Computed values

When GaLaSrO$_4$ (I4mm, No. 107) (+2% uniaxial strain along [110]) is calculated with DFT-PBE, the calculated smallest direct gap is 3.538 eV.

We ran HSE06@PBE on RbBr (Pm-3m, No. 221) (+6.75% shear strain between [001] and [110]) and found that its calculated smallest direct gap is 5.810 eV. Experiment gives unstrained RbBr (rocksalt, Fm-3m) a band gap of 7.4 eV.

We ran GLLB-SC on HgK$_2$O$_2$ (I4/mmm, No. 139) (-3% biaxial strain in the (110) plane) and found that its calculated smallest direct gap is 4.954 eV.

When rutile SnO$_2$ (+1.6% uniaxial strain along [001]) is calculated with DFT-HSE06, the calculated smallest direct gap is 2.716 eV. Experiment gives unstrained SnO2 (tetragonal, P42/mnm) a band gap of 3.6 eV.

When indium gallium aluminum phosphide (In₂GaAlP₄) (Cm, #8) (-3% biaxial strain in the (001) plane) is calculated with GW (G0W0 from PBE), the calculated smallest direct gap is 1.898 eV.

When InSc$_2$YN$_4$ (P2/m, No. 10) (+3.6% biaxial strain in the (001) plane) is calculated with DFT-HSE06, the calculated smallest direct gap is 1.763 eV.

When HfSiO4 (P21) is calculated with B3LYP+D3(BJ), the calculated smallest direct gap is 6.538 eV.

We ran HSE06@PBE on GaCsS$_2$-mC16 (+1% uniaxial strain along [010], other dimensions held) and found that its calculated smallest direct gap is 4.014 eV.

When PbS (Fm-3m, No. 225) (on the lattice of PbSe) is calculated with GW (G0W0 from PBE), the calculated smallest direct gap is 1.059 eV. Experimentally, unstrained PbS (rocksalt, Fm-3m) has a smallest direct gap of 0.41 eV (300 K).

When MgZn3O4 (P-4m2) is calculated with r²SCAN+rVV10, the calculated smallest direct gap is 1.665 eV. Measurements on MgZn3O4 (alloy, P63mc) find a band gap of 3.83 eV (film, optical absorption).

When Al$_2$GaAsSb$_2$ (P3m1, No. 156) (-2.25% biaxial strain in the (0001) plane) is calculated with DFT-PBEsol, the calculated smallest direct gap is 0.256 eV.

We ran HSEsol on HgCuLiI$_4$ (P222, No. 16) and found that its calculated smallest direct gap is 1.751 eV.

When ZnMgSi$_2$N$_4$ (Pc, No. 7) (at 10 GPa) is calculated with HSE06@PBE, the calculated smallest direct gap is 5.983 eV.

We ran HSE06@PBE on theta-Al2O3 (C2/m) (+3% biaxial strain in the (001) plane, other dimensions held) and found that its calculated smallest direct gap is 6.119 eV. Measurements on unstrained Al2O3 (α, R-3c) find a band gap of 8.8 eV (300 K).

When NbTaLi$_2$O$_6$ (R3, No. 146) (+2% biaxial strain in the (0001) plane, other dimensions held) is calculated with HSE06@PBE, the calculated smallest direct gap is 5.402 eV.

We ran DFT-PBEsol on defect chalcopyrite Ga$_2$CdTe$_4$ (I-4, No. 82) and found that its calculated smallest direct gap is 1.105 eV.

We ran DFT-r2SCAN on Zn$_2$SrP$_2$ (P-3m1, No. 164) and found that its calculated smallest direct gap is 1.289 eV. Experiment gives it a smallest direct gap of 1.89 eV (powder, diffuse reflectance).

We ran PBE+D3(BJ) on matlockite-type SrFBr (P4/nmm, No. 129) (-2% uniaxial strain along [110]) and found that its calculated smallest direct gap is 5.018 eV.

When ZrSi$_2$N$_4$ (Pm, No. 6) is calculated with HSE06@PBE, the calculated smallest direct gap is 3.591 eV.

When ZrTiBa$_2$O$_6$ (P4/mmm, No. 123) (at 3 GPa) is calculated with DFT-PBEsol, the calculated smallest direct gap is 2.023 eV.

We ran DFT-PBE on α-CdSO4 (Pmn21) (-1.5% biaxial strain in the (001) plane) and found that its calculated smallest direct gap is 3.363 eV.

We ran DFT-HSE06 on Hf$_2$SrBaO$_6$ (P4/mmm, No. 123) (+2% uniaxial strain along [010]) and found that its calculated smallest direct gap is 5.316 eV.

We ran PW91 on TiSr$_2$GeO$_6$ (Fm-3m, No. 225) (at 5 GPa) and found that its calculated smallest direct gap is 2.914 eV.

When beta-Si$_3$N$_4$ (-2.4% biaxial strain in the (0001) plane, other dimensions held) is calculated with HSE06@PBE, the calculated smallest direct gap is 5.907 eV. Experimentally, unstrained Si3N4 (c (cubic), Fd-3m) has a band gap of 4.8 eV.

We ran DFT-PBE on an ultrathin sheet of GeSb$_2$Te$_4$ and found that its calculated smallest direct gap is 0.534 eV.

When InScN$_2$ (C2/m, No. 12) is calculated with RPBE, the calculated smallest direct gap is 1.533 eV.

When Ge$_3$Si$_3$N$_8$ (P3, No. 143) (+3% biaxial strain in the (11-20) plane, other dimensions held) is calculated with DFT-PBEsol, the calculated smallest direct gap is 2.725 eV.

We ran vdW-DF-C09 on Ga$_4$SiO$_8$ (C2/m, No. 12) (at 1.5 GPa) and found that its calculated smallest direct gap is 2.583 eV.

When GeSi5 (P3m1) is calculated with PBEsol0, the calculated smallest direct gap is 2.808 eV.

We ran GW (G0W0 from PBEsol) on Al$_2$GaInN$_4$ (Pm, No. 6) and found that its calculated smallest direct gap is 2.789 eV.

When indium gallium aluminum phosphide (In₃GaAlP₅) (Imm2, #44) (+3.6% shear strain between [100] and [010]) is calculated with DFT-r2SCAN, the calculated smallest direct gap is 1.480 eV.

We ran HSE06@PBE on AlGa$_2$PAs$_2$ (I-4m2, No. 119) (-2.4% biaxial strain in the (100) plane) and found that its calculated smallest direct gap is 1.843 eV.